## CdRuAs2 (R3m)
PBEsol results
average DOS within approximately ±0.2 eV of the Fermi level: 0.830 states/eV per atom
average electron speed at the Fermi level: 3.567 10⁵ m/s

## In2SbBi (P4mm), -2.4% biaxial strain parallel to (110)
PBE+D3(BJ) results
lattice constant a: 4.890 Å
unit-cell edge length c: 4.666 Å
density: 8.351 g/cm^3
mean nearest-neighbour distance: 3.072 Å
smallest first-neighbour distance of indium: 3.059 Å
longest In–neighbour distance in the first coordination sphere: 3.738 Å

## Fe4CoNi2 (R-3m)
PBE results
formation energy per atom: 0.0 eV/atom

## B3 ZnO
GW (G0W0 from PBEsol) results
calculated band-gap energy: 2.0 eV
expt.: band gap = 3.27 eV (zinc blende)

## SnZnSe2 (P-6m2)
rev-vdW-DF2 results
density: 4.636 g/cm^3
mean nearest-neighbour distance: 2.576 Å
lattice constant a: 4.003 Å
unit-cell edge length c: 17.66 Å
avg. NN distance at the Zn site (3 neighbors): 2.379 Å

## 1T-HfS2
vdW-DF-C09 results
volume: 21 Å^3/atom

## cubic perovskite TlMnF3, at the lattice parameters of KMnF3
LDA results
magnetization M: 1.0 μB per atom

## GaAlPSb (P3m1)
MACE-MPA-0 (machine-learned potential) results
remark: without LO-TO splitting
highest Γ-point phonon frequency: 417 cm^-1

## TaReB (Fmmm)
r2SCAN results
average DOS within approximately ±0.2 eV of the Fermi level: 0.578 states/eV per atom

## zincblende Sn0.5Ge0.5
PET-OMAD-S (machine-learned potential) results
compression modulus: 49 GPa

## SnHgSeTe, two-dimensional (2D) nanosheet
LDA results
average DOS within approximately ±0.2 eV of the Fermi level: 0.346 states/eV per atom

## Pb2WTeO8 (I-4), on the lattice of Ba2WTeO8
r2SCAN results
electron effective mass m*: 1.30 m_0

## GeSi2C2Sn (Cm)
PBEsol results
average DOS within approximately ±0.2 eV of the Fermi level: 0.119 states/eV per atom

## ZrAsBr, two-dimensional (2D) nanosheet, +2.4% in-plane uniaxial strain perpendicular to the shortest lattice vector
PET-OMat-S (machine-learned potential) results
strain energy E_s: 3.630 meV/atom
2D uniaxial stress σ (positive in tension): 1.102 N/m

## Li2VO3 (Cc)
r2SCAN results
magnetization M: 0.2 μB per atom

## Ta2VC3 (Immm)
PBEsol results
average DOS within approximately ±0.2 eV of the Fermi level: 0.428 states/eV per atom

## Mg2Pb (Fm-3m), on the lattice of Mg2Sn
PBEsol results
mean nearest-neighbour distance: 2.917 Å
avg. NN distance at the Pb site (8 neighbors): 2.917 Å

## Mg4MnO5 (R-3m), -0.8% uniaxial strain along [0001]
PBE results
mean strain normal to the load axis: 0.154 %

## FePt2Pd (P4/mmm)
LDA results
magnetization M: 1.0 μB per atom

## PdAu (R-3m)
r2SCAN+rVV10 results
average DOS within approximately ±0.2 eV of the Fermi level: 0.579 states/eV per atom
average electron speed at the Fermi level: 5.518 10⁵ m/s

## MgSiV2O8 (Amm2)
PBE results
formation energy per atom: -2.2 eV/atom

## GaP (F-43m), on the lattice of InP
PBE results
compression modulus: 19 GPa
expt.: unstrained GaP (zincblende, F-43m): bulk modulus = 88.7 GPa

## Mn2Ir2SnSi (Pmn21), +2% biaxial strain parallel to (001)
PBE results
magnetization M: 1.3 μB per atom

## TiReS4, two-dimensional (2D) nanosheet
PBEsol results
average DOS within approximately ±0.2 eV of the Fermi level: 0.318 states/eV per atom

## SrPbTi2O6 (Pmm2), -1.5% biaxial strain parallel to (010)
PBEsol results
volume: 12 Å^3/atom

## HfTi2Si3 (Cmmm)
PET-OMat-S (machine-learned potential) results
volume: 16 Å^3/atom

## Sr2PbTiO6 (P4/mmm)
SevenNet-0 (machine-learned potential) results
polycrystalline shear modulus in the Voigt-Reuss-Hill approximation: 74.96 GPa
Young's modulus (Voigt–Reuss–Hill average): 188.7 GPa
elastic modulus C11: 249.0 GPa
elastic modulus C12: 67.99 GPa
elastic modulus C13: 70.30 GPa
elastic modulus C33: 257.1 GPa

## Ga4Al2N5As (P3m1)
PBEsol results
remark: doubtful: it includes the strain energy of another functional's geometry
formation energy per atom: -0.6 eV/atom

## rhombohedral Sb (R-3m), +1% biaxial strain parallel to (0001)
LDA results
lowest Γ-point phonon frequency excluding acoustic modes (imaginary reported as negative): 92.71 cm^-1

## CdGa2O4 spinel, +1% biaxial strain parallel to (001)
PBEsol results
volume: 12 Å^3/atom

## W2CoB2 (Immm)
PET-MAD-S 1.6 (machine-learned potential) results
volume: 10 Å^3/atom
expt.: volume = 10.26 Å³/atom (diffraction)

## LaGa2 (P6/mmm), on the lattice of LaCu2
PBEsol results
remark: without LO-TO splitting
highest Γ-point phonon frequency: 258 cm^-1